Computed values

CuAl5, (001) film, about 13 Å thick ({111} on the underlying cubic axes), with Ga for the outermost Al by LDA → theoretical band gap 0.00 eV
(11-20) CdMnTe2 surface [P-3m1], film thickness 6.1 Å by GGA-PBEsol → theoretical band gap 0.00 eV; vs experiment: bulk CdMnTe2 (alloy, F-43m): band gap = 2.1 eV (293 K, optical absorption edge)
Zr2Ta5C7 [P-1], V_C[0] center (site 3 of 4), supercell size: 28 atoms by GGA-PBEsol → mean outward displacement of first-shell atoms from the defect site 0.076 Å, largest atomic shift in the host crystal 0.118 Å
(110) Mg3ZnO4 surface [P4/mmm], film thickness 6.3 Å by GGA-PBEsol → theoretical band gap 2.33 eV
(110) CoAgAl2 surface [P4/mmm], film thickness 8.1 Å by LDA (remark: doubtful: it includes the strain energy of another functional's geometry) → surface energy σ 1.81 J m-2
ZrAs2 [Pnma] by PET-MAD-S 1.6 (machine-learned potential) → ΔE_f -0.95 eV per atom
(11-20) B82-Zr2Al surface, film thickness 4.9 Å by GGA-PBE → electron work function 3.42 eV
Ga3As2Sb [P3m1], neutral F interstitial, 36-atom cell, from the pure elements by GGA-PBE → energy of formation -2.13 eV
ZrTiN2 [R-3m], Sn_Ti center, 1 out of 7 by GGA-PBE → density of electronic states g(E) within roughly 0.4 eV on either side of the Fermi level 0.374 states/eV per atom
Pt4S2SbSe5 [Cm], closely spaced impurity pair by GGA-PBE (remark: doubtful: it includes the strain energy of another functional's geometry) → pair association energy (negative favors association) -0.178 eV
SnSi3 [C2/m], (100) surface, 13.2 Å film, hydrogen-capped by rev-vdW-DF2 → valence band maximum below the vacuum level 4.83 eV
(11-20) hexagonal InN surface, film thickness 7.1 Å by HSEsol → valence band maximum below the vacuum level 6.04 eV
Zn2GeSiN4 [Pc] by GGA-PBE → atomic volume 11.2 Å^3/atom
SnGe3Si12 [P1], Cu_i[0] center, 32-site supercell, all Δμ = 0 relative to the elemental phases by r2SCAN+SOC (remark: doubtful: it includes the strain energy of another functional's geometry) → energy of formation 1.67 eV
WCu [P4/mmm], V_Cu[0] center, Cu-rich case, periodic cell with 32 atoms by GGA-PBE → energy of formation 1.97 eV
Cd2I3Cl [R-3m], isolated sheet, 1 monolayer by MS2 → theoretical band gap 2.60 eV
(11-20) PbSnTe2 surface [R-3m], film thickness 4.5 Å by LDA → surface energy σ 0.33 J m-2
Mg5Zn2O7 [C2/m], Al_Zn center, 1 out of 6 by rev-vdW-DF2 (remark: doubtful: it includes the strain energy of another functional's geometry) → ΔE_sub -1.52 eV
ScTe2Sb3Se [R3m] by GGA-PBEsol (remark: doubtful) → density of electronic states g(E) within roughly 0.2 eV on either side of the Fermi level 0.188 states/eV per atom
NaLiSrGeS4 [I-4] by PET-OMAD-S (machine-learned potential) → polycrystalline shear modulus in the Voigt-Reuss-Hill approximation 12.88 GPa, E_Hill 34.82 GPa, highest Gamma-point phonon wavenumber of the calculated cell 405.4 1/cm, Poisson's ratio (Hill) 0.351, longitudinal wave velocity of the polycrystalline aggregate 4.293 km/s, aggregate shear-wave velocity V_S 2.055 km/s
(11-20) Ga2AlAs3 surface [P3m1], film thickness 4.0 Å by WC → valence band maximum below the vacuum level 5.31 eV
PtSeTe [P3m1] by GGA-PBE (remark: doubtful) → density of electronic states g(E) within roughly 0.4 eV on either side of the Fermi level 0.322 states/eV per atom
(010) B27 TiSi surface, film thickness 9.1 Å by GGA-PBE → surface energy σ 1.91 J m-2
W3Mo4 [C2/m] by EAM (force field) → minimum optical phonon frequency ω_min at the Γ point (imaginary modes negative) 95.55 1/cm